First-principles data

formula	symmetry	case	theory	remark	volume [Å³/atom]	lab value
CsFeO6I	P312, #149	P = 5 GPa	SCAN	-	15.5	-
RbCuWO4	I-4	-3% biaxial strain in the (001) plane	GGA-PBEsol	-	18.0	-
C4HN5	P21/c, #14	P = 2 GPa	r2SCAN+D3(BJ)-ATM	-	11.1	C4HN5 (P21/c) at ambient pressure: volume 12.52 Å³/atom (110 K, diffraction)
FeCo2Rh	I-4m2, #119	-	PET-OMat-S (machine-learned potential)	-	12.1	-
Zr4ZnCdS	P-1, #2	-	r²SCAN	-	20.5	-
HfNbW2Si2	Amm2, #38	-	GGA-PBEsol	-	15.8	-
TaNbVWTe8	Cm, #8	+3% equibiaxial strain in (100)	r2SCAN+rVV10	-	27.3	-
Ti4InAs3	P63/mmc	-	r²SCAN	-	18.4	-
InGaS3	P61	-	PET-OMat-S (machine-learned potential)	-	24.9	-
CrRu3	Imm2	-	PET-OMat-S (machine-learned potential)	-	13.3	-
Mg2CuAu3Zn10	Cm, #8	-	GGA-PBEsol	-	15.3	-
TaNb2Ni2Al7	Cm, #8	P = 16 GPa	GGA-PBEsol	-	13.6	-
FeCo3Ni4	Immm, #71	-0.8% equibiaxial strain in (100)	GGA-PBEsol	-	10.4	-
La2NiO4	I4/mmm, #139	-	r²SCAN	not the ground state	13.5	volume 13.52 Å³/atom (diffraction)
CsKCuBrCl6	I-4m2, #119	-	r²SCAN	-	29.7	-
CH3N3O2S	P-1, #2	P = 1.5 GPa	HSE06+D3(BJ)	-	10.4	CH3N3O2S (P-1) at ambient pressure: volume 11.45 Å³/atom (120 K, diffraction)
BaAgF6	R-3m	-	r²SCAN	-	14.7	-
LiMoPO	Pmma, #51	-1.2% equibiaxial strain in (100)	r²SCAN	-	14.0	-
Ga	Fm-3m	-	r²SCAN	-	17.7	Ga (Cmcm): volume 18.63 Å³/atom (220 K, diffraction)
Sr2Au6Ge	Fm-3m	-	GGA-PBEsol	-	21.7	-
Al4N3P	R3m	-	PET-OMat-S (machine-learned potential)	-	12.6	-
In2GaBN4	Amm2, #38	-	r²SCAN	-	11.8	-
cubic ScB12	-	-	r²SCAN	-	7.8	volume 7.80 Å³/atom (diffraction)
β-GeTe	-	-	PET-OMat-S (machine-learned potential)	-	27.0	volume 26.81 Å³/atom (diffraction)